DFT results

According to DFT (PBE), A-type Lu2O3 [P-3m1] has a density of 10.42 g/cm³, a mean distance to the nearest neighbour of 2.217 Å, a lattice constant a of 3.564 Å, a lattice constant c of 5.763 Å and a mean distance from Lu to its 7 nearest neighbours of 2.321 Å. Measurements on Lu2O3 (Ia-3) find a density of 9.4 g/cm³ (powder).
At the rev-vdW-DF2 level, Zn₄TeSSe₂ [P3m1] (superlattice with 1/1 periodicity) shows an electron effective mass of 0.09 electron masses.
According to DFT (PBEsol), BeFeCoSi [F-43m] (remark: doubtful) has a density of states within about 0.4 eV of the Fermi level of 0.545 states/eV per atom.
At the DFT (PBE) level, BaSrCd₄As₄ [P-3m1] (superlattice with 1/1 periodicity) shows a formation energy of -0.6 eV per atom.
According to r2SCAN meta-GGA, a free-standing 2D crystal of iron(II) iodide (FeI₂) (bilayer, parallel stacking, I above subsurface I) has a magnetic moment of 1.3 μB per atom.
At the r2SCAN meta-GGA level, IrPtCo₂Si₄ [Pm] (superlattice with 1/1 periodicity) shows a density of states within about 0.4 eV of the Fermi level of 0.286 states/eV per atom.
At the PET-MAD-S 1.6 (machine-learned potential) level, cadmium germanium nitride (CdGeN₂) [P3m1] shows a formation energy of 0.2 eV per atom.
At the PBE0@PBE level, ZnCdHg₂S₄ [Pm] (superlattice with 3/3 periodicity) (remark: doubtful: differences from other cells or methods may come from unequal k-meshes, smearings or other settings) shows a calculated band gap of 2.0 eV.
At the r2SCAN meta-GGA level, Th₂N₂BrCl [P4mm] (superlattice with 1/1 periodicity) shows a shear modulus (Hill average) of 39.19 GPa, a Young's modulus (Hill average) of 97.61 GPa, a Poisson's ratio (Hill average) of 0.245, a longitudinal speed of sound in a polycrystal of 3.777 km/s, a transverse speed of sound in a polycrystal of 2.194 km/s and an elastic Debye temperature of 264.2 K.
At the DFT-LDA level, Mo₄S₄Se₃Te [Pm] (remark: doubtful: it includes the strain energy of another functional's geometry) shows a formation energy of -0.8 eV per atom.
According to DFT (PBE), vanadium (V) [Im-3m] has a volume of 13 Å³ per atom. Measurements on V (Im-3m) find a volume of 13.89 Å³/atom (diffraction).
According to HSE06@PBE, a free-standing 2D crystal of gallium(II) sulfide (GaS) (2L, θ = 180°, S atop Ga) has an electron affinity of 3.6 eV.